compound	space group	case	experiment	functional	result
ordered Zr0.5Ti0.5O2	C2/m, monoclinic	(001) face, 21.7 Å slab	bulk Zr0.5Ti0.5O2 (alloy, Pbcn): band gap = 3.65 eV (diffuse reflectance at room temperature)	hybrid DFT (HSE06)	theoretical band gap 4.13 eV
scheelite-type cesium pertechnetate	I4_1/a, tetragonal	-	-	DFT (PBEsol)	ΔEf -1.78 eV atom⁻¹